First-principles data

| compound | space group | system | functional | remark | result | experimental value |
|---|---|---|---|---|---|---|
| orthorhombic SiCO₄ | C222₁, No. 20 | - | SevenNet-0+D3(BJ) (machine-learned potential) | - | bulk modulus B0 53 GPa | - |
| rhombohedral Li₄PCl | R3̄m, No. 166 | (112̄0) facet, d_slab = 10.5 Å | LAK | - | valence band maximum below the vacuum level 4.3 eV | - |
| orthorhombic TiNbSi₂ | Immm, No. 71 | (100) facet, d_slab = 7.1 Å | DFT-PBE | - | density of states within about 0.2 eV of the Fermi energy 0.668 states/eV per atom | - |
| monoclinic GaAlO₃ | Cm, No. 8 | - | HSE06@PBE | - | calculated electronic band gap 4.7 eV | GaAlO3 (alloy, R-3c): band gap = 6.45 eV (film, XPS energy-loss onset) |
| 4H-SiC | P63mc | (10-10) surface, 5.3 Å film, hydrogen-capped | DFT (LDA) | - | electron affinity χ 2.2 eV | - |
| tetragonal NiIn₂ | I4/mcm, No. 140 | (101) facet, d_slab = 4.2 Å | DFT-PBEsol | - | work function 4.0 eV | - |
| PbSiC2 | P3m1 | neutral Si vacancy (site 2 of 3), 36-atom cell, from the pure elements | DFT-PBEsol | - | defect formation energy 6.3 eV | - |
| hexagonal Pt₂Si | - | - | BLYP | - | density of states within about 0.4 eV of the Fermi energy 0.202 states/eV per atom | - |
| CaIn2P2 | P63/mmc | - | DFT-PBEsol | - | volume per atom 24 Å³/atom | volume = 24.39 Å³/atom (90 K, diffraction) |
| monoclinic Zr₃PtS₄Te₄ | Pm, No. 6 | neutral sulfur monovacancy (site 3 of 4), 24-atom supercell, elemental reference states | r2SCAN+rVV10 | doubtful: it includes the strain energy of another functional's geometry | defect formation energy 4.1 eV | - |
| tetragonal ScHfRu₂ | P4/mmm, No. 123 | (110) facet, d_slab = 9.1 Å | PET-OMAD-S (machine-learned potential) | - | surface energy per unit area 2.3 J/m² | - |
| tetragonal TaNbC₂ | P4/mmm, No. 123 | - | DFT-r2SCAN | doubtful | density of states within about 0.4 eV of the Fermi energy 0.324 states/eV per atom | - |